First-principles data

Compound; Space group; Case; Functional; Atomic volume [Å3/atom]; experiment
potassium pentasulfide (K2S5); C2/m, #12; -; r2SCAN meta-GGA; 25; K2S5 (P212121): volume = 26.66 Å³/atom (diffraction)
InB3P4; Cm, #8; -; MS1; 19; -
ordered La2In0.5Ga0.5N; P-6m2, #187; -; MACE-MPA-0 (machine-learned potential); 25; -
Sc2S2Te; Immm, #71; (001) biaxial strain, ε = -1.5%; DFT (PBEsol); 24; -
As4Te3; R-3m; -0.8% biaxial strain in the (0001) plane; PET-OMAD-S (machine-learned potential); 25; -
Y4N2STe2; C2/m, #12; uniaxial [001] strain of -0.8%; r2SCAN meta-GGA; 24; -
K5PdAgO2; P4/mmm; +2% uniaxial strain along [001]; HSE06 hybrid DFT; 30; -
Ti6In2N; P-3m1; at 1.5 GPa; SOGGA; 16; -
CoPd3; R-3m, #166; at 15 GPa; PET-OMat-S (machine-learned potential); 13; -
La2Zn5Sn3; P-4m2, #115; -; r2SCAN+SOC; 23; -
Ni3Sn2Sb; P4/mmm, #123; -; DFT (PBEsol); 16; -
zircon-type lutetium orthovanadate; I41/amd, #141; -; DFT (PBEsol); 13; volume = 12.80 Å³/atom (298 K, diffraction)
beta-cesium tin bromide; -; -; revTPSS; 40; -
Co3PdNi2; Amm2; -; DFT (PBEsol); 11; -
CdAsP; C2, #5; at 1 GPa; PET-OMAD-S (machine-learned potential); 20; -
Ta2Nb2SiC2; R3m, #160; R3m configuration, 29% heteroatomic pairs; DFT (PBEsol); 14; -
Sc5SiSeS3; Cm, #8; (010) biaxial strain, ε = -3.6%; HSE06 hybrid DFT; 18; -
Hf2TiVO8; Imm2, #44; -; DFT (PBEsol); 11; -
double perovskite strontium aluminum tantalate; Fm-3m, #225; -; r2SCAN meta-GGA; 12; -
Ga3In4As4Sb3; R3m; +1% biaxial strain in the (0001) plane; MACE-MPA-0 (machine-learned potential); 30; -
Pb2CuO2Cl2; I4/mmm, #139; -; r2SCAN+rVV10; 18; -
Cd2SbPO6; Cmcm, #63; -; r2SCAN meta-GGA; 14; -
CoPt2Pd2; I4/mmm; -; DFT (PBEsol); 14; -
Li2TaNbO6; Imm2; -; HSE06 hybrid DFT; 12; -